| compound | symmetry | case | functional | bulk modulus [GPa] | measured |
|---|---|---|---|---|---|
| Ti7CoSi8 | Pm | - | MACE-MPA-0 (machine-learned potential) | 148 | - |
| Ge2Si9C | P3m1, trigonal | - | GFN1-xTB (tight binding) | 98 | - |
| ordered HgSe0.25Te0.75 | P-4m2, tetragonal | - | DFT-r2SCAN | 42 | - |
| Fe | Fm-3m, cubic | - | SCAN | 352 | Fe (α, Im-3m): bulk modulus = 170 GPa |
| NbO2 | Pa-3, cubic | - | DFT-r2SCAN | 272 | NbO2 (distorted rutile (alpha), I41/a): bulk modulus = 230 GPa (powder, equation of state from x-ray diffraction) |
| SnZrO3 | Pm-3m | - | DFT-PBEsol | 170 | - |
| ordered Mg0.5Zn0.5O | R3m, rhombohedral | - | DFT-PBEsol | 133 | - |
| CuO | P6_3mc, hexagonal | - | PET-OMat-S (machine-learned potential) | 136 | - |
| Cu2NiSn | Amm2, orthorhombic | - | PET-OMat-S (machine-learned potential) | 126 | - |
| As | Im-3m, cubic | - | DFT (LDA) | 98 | As (R-3m): bulk modulus = 63.1 GPa (298 K) |
| SnTi2SiO8 | Cmm2, orthorhombic | - | SevenNet-0+D3(BJ) (machine-learned potential) | 222 | - |
| InBNAs | P-6m2, hexagonal | - | PET-MAD-S 1.6+D3(BJ) (machine-learned potential) | 68 | - |
| Hf3Ru3As2P | P-6 | - | PET-MAD-S 1.6 (machine-learned potential) | 183 | - |
| Ni8PI | P-4, tetragonal | - | PET-OMat-S (machine-learned potential) | 144 | - |
| face-centered cubic Ru | - | - | vdW-DF2 | 245 | Ru (hcp, P63/mmc): bulk modulus = 320.8 GPa |
| ZrSi3C2Ge2 | Cm, monoclinic | - | MACE-MPA-0 (machine-learned potential) | 99 | - |
| Pd2Si | Fm-3m, cubic | - | DFT (LDA) | 195 | - |
| RbAg2I3 | Cmcm, orthorhombic | - | SevenNet-0 (machine-learned potential) | 8 | - |
| cubic SrZrO3 | Pm-3m | - | DFT-r2SCAN | 167 | SrZrO3 (Pnma): bulk modulus = 157 GPa (powder, quoted from McKnight et al. and Knight and Bull) |
| B1 ScN | - | constrained to the HfN lattice | DFT-PBEsol | 192 | ScN (Fm-3m): bulk modulus = 221 GPa (powder, synchrotron XRD in a diamond anvil cell to 53.9 GPa) |
| HfSSe | P3m1, trigonal | - | DFT (LDA) | 44 | - |
| Hg3SeTe2 | P3m1, trigonal | - | PET-OMAD-S (machine-learned potential) | 43 | - |
| NbVN2 | Pmma, orthorhombic | - | MACE-MPA-0 (machine-learned potential) | 290 | - |
| YSc2N3 | Immm, orthorhombic | - | DFT-PBEsol | 195 | - |
| RbNbN2 | R-3m, rhombohedral | - | DFT-PBE | 122 | - |
| MoCu | P4/mmm, tetragonal | - | MACE-MPA-0 (machine-learned potential) | 232 | - |
| SnS | P6_3/mmc, hexagonal | - | rVV10 | 52 | SnS (alpha): bulk modulus = 36.6 GPa |
| Mg4HfTiO8 | P222_1, orthorhombic | - | SevenNet-0 (machine-learned potential) | 139 | - |
| ordered Sc0.75Ga0.25N | P4/mmm, tetragonal | constrained to the Sc3InN4 lattice | DFT-PBE | 145 | - |
| Ti | Fm-3m | - | DFT-r2SCAN | 112 | Ti (α, P63/mmc): bulk modulus = 108.4 GPa |
| SnGe2SiO8 | Cmm2, orthorhombic | - | rigid-ion Morse (force field) | 270 | - |
| HfNbC2 | P4/mmm, tetragonal | - | DFT-r2SCAN | 282 | - |